Simulation summary

Q: What does r²SCAN with spin-orbit coupling in second variation give for CrWCl6 in P-31m?
A: The magnetocrystalline anisotropy constant K (r2SCAN) is -4.85 MJ/m³, the magnetic anisotropy energy (MAE) per magnetic atom calculated with the r²SCAN functional is -3.236 meV and the r2SCAN orbital moment on the atom with the largest magnetic moment is -0.021 μB.

Task: estimate the r2SCAN result for CaMnSb2 in P4/nmm.
Answer: magnetization M 0.00 μ_B/atom

Task: estimate the r2SCAN result for RbAs2F7 in C2/c.
Answer: magnetization M 0.00 μ_B/atom

Task: estimate the r2SCAN result for MgRu2P2 in I4/mmm.
Answer: average volume per atom 14.8 Å3/atom

Task: estimate the r2SCAN result for Na4NiO4 in P-1.
Answer: average volume per atom 13.4 Å3/atom

Q: What does r2SCAN give for Tl4Mn3Cl12 in I4/mmm?
A: The average volume per atom is 25.7 Å3/atom.

Task: estimate the r2SCAN result for La3Tm3AuBi2 in P-62m.
Answer: density 9.27 g cm⁻³, decomposition energy (negative if stable) 48 meV atom⁻¹ and electronic density of states at the Fermi level N(EF) 0.82 per eV per atom

Task: estimate the PBE result for potassium tetrafluoromanganate(III) in P-1.
Answer: average volume per atom 17.8 Å3/atom
Experimentally, KMnF4 (P21/c) has a volume of 14.15 Å³/atom (293 K, diffraction).

Q: What does r2SCAN give for PaCu2Ge2 in C2/m?
A: The average volume per atom is 16.9 Å3/atom.

Q: What does r2SCAN give for Ca5IrGe2 in Fmmm?
A: The density is 4.21 g cm⁻³, the decomposition energy (negative if stable) is 64 meV atom⁻¹, the E_coh per atom is 3.75 eV/atom and the electronic density of states at the Fermi level N(EF) is 0.27 per eV per atom.

Q: What does r2SCAN give for Al9O3N7 in R3m?
A: The calculated smallest direct gap is 0.11 eV.

Task: estimate the r²SCAN+U result for Ca2MnTaO6 in P2_1/m.
Answer: largest atomic magnetic moment 3.39 μB, saturation magnetisation μ_0M_s 0.00 T and energy by which FM order is favored over the best competing order -3 meV per magnetic atom

Q: What does optB86b-vdW give for PbFCl-type barium fluoride iodide?
A: The formation enthalpy is -3.04 eV/atom.

Q: What does r2SCAN give for CoPd4 in I4/m?
A: The density is 11.15 g cm⁻³, the E_coh per atom is 4.22 eV/atom and the electronic density of states at the Fermi level N(EF) is 1.009 per eV per atom.

Q: What does r2SCAN give for A15 V3Ir in Pm-3n (element: N)?
A: The mean binding energy of nitrogen atoms occupying interstitial voids is 0.93 eV/atom, the volumetric strain ΔV/V0 due to filling with N is 34.0 %, the moles of N atoms taken up per mole of host formula units is 3, the energy of the N-filled structure relative to competing phases is 441 meV atom⁻¹ and the absolute value of the volume change per inserted nitrogen atom is 6.1 Å^3.

Task: estimate the HSE06 under pressure (with r²SCAN+rVV10's cells and pressures) result for RbKTe in P63/mmc.
Answer: volume deformation potential aV of the smallest direct HSE06 gap -2.73 eV